Simulation summary

Within LAK, FeCo7 (Fm-3m) ((001) biaxial strain, ε = +2%) is found to have a volume of 11.8 Å³ per atom.
Within MACE-MPA-0 (machine-learned potential), NbSi (Cmmm) is found to have a volume of 15.8 Å³ per atom.
Ru9Pt (P-6m2) was studied in PET-OMat-S (machine-learned potential), where its volume equals 14.0 Å³ per atom.
Within DFT-PBEsol, CoFe3PtNi (Pm) is found to have a volume of 11.8 Å³ per atom.
Within DFT (r2SCAN), ordered Zr0.5Hf0.5Si0.5Ge0.5 (Pmmm) is found to have a volume of 18.5 Å³ per atom.
coesite (SiO2) (C2/c) ((010) biaxial strain, ε = -0.8%) was studied in non-SCC DFTB (tight binding), where its volume equals 10.9 Å³ per atom. In the lab, unstrained SiO2 (C2/c) shows a volume of 11.38 Å³/atom (diffraction).
CuAlSiO4 (I-4) was studied in HSEsol, where its volume equals 11.8 Å³ per atom.
TaMoCo3Ni3 (Amm2) was studied in hybrid DFT (HSE06), where its volume equals 11.4 Å³ per atom.